Calculated properties

ZnSnP14 (space group Pnma), +3% uniaxial strain along [010] by r2SCAN0 => calculated lowest direct bandgap 2.723 eV [experiment: unstrained ZnSnP14 (Pnma): band gap = 1.6 eV]
Co3N (space group P6322), -0.5% biaxial strain in the (11-20) plane by DFT (PBEsol) => unit-cell parameter a 4.454 Å, c 4.252 Å, ρ 8.630 g/cc, mean nearest-neighbour distance 1.843 Å, shortest bond length from Co to its first coordination sphere 1.842 Å, longest center-to-vertex distance in the Co coordination polyhedron 1.848 Å [experiment: unstrained Co3N (hexagonal close-packed): density = 7.92 g/cm³]